Calculations on Ir8Ag (I4/mmm, No. 139) with SevenNet-l3i5 (machine-learned potential) (remark: without LO-TO splitting) yield a maximum zone-center phonon frequency (no LO-TO splitting) of 187 cm⁻¹. Calculations on MnNiAl2 (P4/mmm, No. 123) with r²SCAN (remark: without LO-TO splitting) yield a maximum zone-center phonon frequency (no LO-TO splitting) of 324 cm⁻¹. With PBEsol, we obtain for ordered AlP0.625Sb0.375 (Amm2, No. 38) (remark: without LO-TO splitting) a maximum zone-center phonon frequency (no LO-TO splitting) of 424 cm⁻¹. Calculations on Pd4Ag2ZnCd (P4/mmm) with LDA (remark: without LO-TO splitting) yield a maximum zone-center phonon frequency (no LO-TO splitting) of 229 cm⁻¹. Calculations on FeIr2Al3 (P4/mmm, No. 123) with PBEsol (remark: without LO-TO splitting) yield a maximum zone-center phonon frequency (no LO-TO splitting) of 424 cm⁻¹. Calculations on CoPd5 (Cmmm, No. 65) with PET-OMat-S (machine-learned potential) (remark: without LO-TO splitting) yield a maximum zone-center phonon frequency (no LO-TO splitting) of 211 cm⁻¹. Calculations on Sc5SnS4 (I4/m) with PET-OMat-S (machine-learned potential) (remark: without LO-TO splitting) yield a maximum zone-center phonon frequency (no LO-TO splitting) of 321 cm⁻¹. With r2SCAN+D3(BJ), we obtain for urea (CH4N2O) (P-421m) (remark: without LO-TO splitting) a maximum zone-center phonon frequency (no LO-TO splitting) of 3601 cm⁻¹. In experiments on CH4N2O (P-421m), the highest zone-centre phonon is 3453 cm⁻¹ (film, FTIR transmission). With MACE-MPA-0 (machine-learned potential), we obtain for Co3Al2Se6 (R3, No. 146) (remark: without LO-TO splitting) a maximum zone-center phonon frequency (no LO-TO splitting) of 356 cm⁻¹. Calculations on V6WFe (Amm2) with PBEsol (remark: without LO-TO splitting) yield a maximum zone-center phonon frequency (no LO-TO splitting) of 320 cm⁻¹. With MACE-MPA-0 (machine-learned potential), we obtain for FeAu7 (Fm-3m) (remark: without LO-TO splitting) a maximum zone-center phonon frequency (no LO-TO splitting) of 140 cm⁻¹. Calculations on YAgCuCd (F-43m, No. 216) with PBEsol (remark: without LO-TO splitting) yield a maximum zone-center phonon frequency (no LO-TO splitting) of 177 cm⁻¹. With PET-OMat-S (machine-learned potential), we obtain for PtFe2CoNi (P4mm, No. 99) (remark: without LO-TO splitting) a maximum zone-center phonon frequency (no LO-TO splitting) of 264 cm⁻¹. With PET-OMAD-S (machine-learned potential), we obtain for Ta7Ag6 (R-3m) (remark: without LO-TO splitting) a maximum zone-center phonon frequency (no LO-TO splitting) of 329 cm⁻¹. With Stillinger-Weber (force field), we obtain for Hg3S2Se (P63mc, No. 186) (remark: without LO-TO splitting) a maximum zone-center phonon frequency (no LO-TO splitting) of 343 cm⁻¹. With PET-MAD-S 1.6 (machine-learned potential), we obtain for Pt3AuBi8 (R-3, No. 148) (remark: without LO-TO splitting) a maximum zone-center phonon frequency (no LO-TO splitting) of 140 cm⁻¹. Calculations on CaCd3Se2Te2 (P3m1, No. 156) with PBEsol (remark: without LO-TO splitting) yield a maximum zone-center phonon frequency (no LO-TO splitting) of 230 cm⁻¹. Calculations on 4H-germanium ([0001]–[11-20] shear strain: +3%) with r²SCAN (remark: without LO-TO splitting) yield a maximum zone-center phonon frequency (no LO-TO splitting) of 297 cm⁻¹. In experiments on unstrained Ge (diamond, Fd-3m), the highest zone-centre phonon is 300.6 cm⁻¹ (Raman). Calculations on LaAgGa (P63/mmc, No. 194) with PET-OMat-S (machine-learned potential) (remark: without LO-TO splitting) yield a maximum zone-center phonon frequency (no LO-TO splitting) of 156 cm⁻¹. With PBEsol, we obtain for CaSeO4 (I41/a) (remark: without LO-TO splitting) a maximum zone-center phonon frequency (no LO-TO splitting) of 831 cm⁻¹. Calculations on Pt7Co (Fm-3m, No. 225) with HISS (remark: doubtful; without LO-TO splitting) yield a maximum zone-center phonon frequency (no LO-TO splitting) of 210 cm⁻¹. With SevenNet-0+D3(BJ) (machine-learned potential), we obtain for Ba3Sc4O9 (R-3, No. 148) (remark: doubtful; without LO-TO splitting) a maximum zone-center phonon frequency (no LO-TO splitting) of 710 cm⁻¹. Calculations on ordered Cs0.5Rb0.5MgBi (P4mm, No. 99) with PBEsol (remark: without LO-TO splitting) yield a maximum zone-center phonon frequency (no LO-TO splitting) of 239 cm⁻¹. Calculations on RhPt3 (Pm-3m, No. 221) (biaxially strained by -1.2% in the (001) plane) with PET-OMat-S (machine-learned potential) (remark: without LO-TO splitting) yield a maximum zone-center phonon frequency (no LO-TO splitting) of 201 cm⁻¹.